Computed values

Ge2 Pb1 Sn1 (space group P-4m2) was studied in DFT-PBEsol, where its density equals 6.541 g/cm³, its mean distance to the nearest neighbour equals 2.675 Å, its lattice constant a equals 4.387 Å, its lattice constant c equals 6.216 Å and its mean distance from the Pb site to its 4 nearest neighbours equals 2.715 Å.

Mn1 Te1 (space group P63/mmc) (-1.2% biaxial strain in the (0001) plane) was studied in DFT-r2SCAN, where its magnetic moment equals 1.58 μB per atom.

Within DFT-PBEsol, Ge4 S1 Se1 Te2 (space group Pmm2) (remark: doubtful: it includes the strain energy of another functional's geometry) is found to have a formation energy of -0.14 eV per atom.

Within PBE+U, Ba1 O6 Sr1 Zr2 (space group Amm2) (remark: doubtful) is found to have a hole mass (harmonic mean over directions) of 1.323 m_e.

Within DFT-PBEsol, ordered ZnS0.5Se0.5 (space group P3m1) (P3m1 order with 12% unlike pairs) is found to have a formation energy of -0.73 eV per atom.

Se2 Sn1 Zn1 (space group I4/mcm) was studied in PET-OMAD-S (machine-learned potential) (remark: doubtful), where its bulk modulus equals 64 GPa.

La3 O6 Y1 (space group Cm) was studied in DFT-r2SCAN, where its volume equals 15.7 Å³ per atom.

Within optB88-vdW, PdMoTe4 (space group P2/m) is found to have a density of states within about 0.2 eV of the Fermi level of 0.779 states/eV per atom.

Ba2 Nb1 O6 Ru1 (space group P4/mmm) (+2.4% biaxial strain in the (110) plane) was studied in MACE-MPA-0 (machine-learned potential), where its energy relative to the unstrained cell equals 11.76 meV/atom and its mean in-plane stress, positive in tension equals 5.481 GPa.

Ni1 Pd1 Se2 Te2 (space group P2/m) was studied in DFT (LDA), where its density of states within about 0.2 eV of the Fermi level equals 0.484 states/eV per atom.

Within DFT-r2SCAN, Hf1 O8 Ti2 Zr1 (space group P2) (+0.5% uniaxial strain along [010]) is found to have a volume of 11.3 Å³ per atom.

Measurements on Cu (Fm-3m) find a bulk modulus of 137.3 GPa (fcc, 300 K, resonant ultrasound spectroscopy). face-centered cubic Cu was studied in DFT (LDA) (remark: doubtful), where its bulk modulus equals 198 GPa.